Computed values

Cr3GaP (Pm-3m, #221)
functional: SevenNet-0 (machine-learned potential)
energy of formation: 0.17 eV/atom

RhAl (Pm-3m, #221), on the lattice of NiAl
functional: DFT (PBE)
density of states within about 0.2 eV of the Fermi level: 0.222 states/eV per atom
mean Fermi velocity: 6.452 10⁵ m/s

Al4TeSeS2 (Fmm2, #42)
functional: r2SCAN meta-GGA
energy of formation: -0.49 eV/atom

InGa2As2Sb (P3m1), +1% biaxial strain in the (10-10) plane
functional: DFT-LDA
remark: doubtful
density of states within about 0.2 eV of the Fermi level: 0.029 states/eV per atom

Ti2PtSe2Te4 (P3m1, #156), -4.5% uniaxial strain along [11-20], other dimensions held
functional: rev-vdW-DF2
mean distance to the nearest neighbour: 2.636 Å
shortest distance from Se to its first shell of neighbours: 2.551 Å
longest distance from Se to its first shell of neighbours: 2.596 Å

ThPd2Ge2 (I4/mmm, #139)
functional: DFT (PBEsol)
density of states within about 0.2 eV of the Fermi level: 0.458 states/eV per atom
shear modulus (Hill average): 50.85 GPa
Young's modulus (Hill average): 136.6 GPa
elastic constant C11: 197.6 GPa
elastic constant C12: 99.24 GPa
elastic constant C13: 126.8 GPa

ScInAl2O6 (P-3m1), +2% uniaxial strain along [11-20]
functional: DFT (PBEsol)
lattice constant a: 3.240 Å
lattice constant c: 11.62 Å
density: 4.803 g/cm³
mean distance to the nearest neighbour: 1.920 Å
shortest distance from Al to its first shell of neighbours: 1.852 Å
longest distance from Al to its first shell of neighbours: 1.888 Å

MgInAlO4 (Imma, #74)
functional: DFT (PBE)
energy of formation: -2.37 eV/atom

Eu2Zn15Ge2 (R-3m)
functional: PBE+U
volume: 17.4 Å³/atom

Ga4AlAsPSb3 (Cm, #8), +3% uniaxial strain along [001]
functional: DFT (PBE)
longest distance from As to its first shell of neighbours: 2.574 Å
mean transverse strain: -0.468 %

Ruddlesden–Popper Sr3Ru2O7 (I4/mmm, #139), -4.5% uniaxial strain along [110]
functional: SevenNet-0 (machine-learned potential)
volume: 13.3 Å³/atom
experimental value: unstrained Sr3Ru2O7 (I4/mmm): volume = 12.96 Å³/atom (diffraction)

rhombohedral Ba2BiTaO6, +2% uniaxial strain along [0001]
functional: optB88-vdW
volume: 16.3 Å³/atom

Pb2HfSnO6 (P4/mmm)
functional: MACE-MPA-0 (machine-learned potential)
bulk modulus: 158 GPa

Ba2LaCu3O7 (Pmmm), -0.8% biaxial strain in the (001) plane
functional: DFT (PBEsol)
volume: 13.4 Å³/atom

HfCr (P-6m2)
functional: PW91
density of states within about 0.2 eV of the Fermi level: 0.920 states/eV per atom
mean Fermi velocity: 3.294 10⁵ m/s
spin polarisation near the Fermi level: 27.29 %
largest spin moment on one atom: 2.339 μB

wurtzite AlN (P63mc, #186), +1% uniaxial strain along [0001]
functional: PBE+D2
remark: without LO-TO splitting
top optical phonon: 712 cm-1
experimental value: AlN (F-43m): highest zone-centre phonon = 646 cm⁻¹ (film, infrared spectroscopic ellipsometry)

trigonal Se (P3121)
functional: DFT (PBEsol)
remark: doubtful: it relaxed to a cell whose proportions differ from the given one's by over 8%
volume: 23.9 Å³/atom
experimental value: volume = 26.10 Å³/atom (diffraction)

GeSi2N4 (Imma, #74), +1.2% uniaxial strain along [100]
functional: DFT (PBEsol)
computed smallest direct gap: 1.775 eV

LuZr (Cm, #8), -1.6% uniaxial strain along [010]
functional: DFT (PBEsol)
lattice constant a: 11.97 Å
lattice constant b: 3.242 Å
lattice constant c: 11.51 Å
density: 9.063 g/cm³
mean distance to the nearest neighbour: 3.156 Å
shortest distance from Zr to its first shell of neighbours: 3.131 Å

Al4PAs3 (R3m, #160), -1.5% biaxial strain in the (0001) plane
functional: DFT (PBEsol)
energy relative to the unstrained cell: 5.758 meV/atom
mean in-plane stress, positive in tension: -2.675 GPa

Ni3Pd (Fm-3m, #225), at 7.5 GPa
functional: SevenNet-0 (machine-learned potential)
volume: 11.6 Å³/atom

TiSiO4 (P2), +1.6% uniaxial strain along [010]
functional: HSE06 hybrid DFT
computed band gap: 5.72 eV

HfPtS2Se2 (P3m1, #156), +2% uniaxial strain along [1-100], other dimensions held
functional: PBE+D3(BJ)
hole mass (harmonic mean over directions): 1.024 m_e
energy relative to the unstrained cell: 3.679 meV/atom
uniaxial stress, positive in tension: 2.779 GPa

Nb2TiRuO8 (P2/m, #10)
functional: SevenNet-l3i5 (machine-learned potential)
bulk modulus: 216 GPa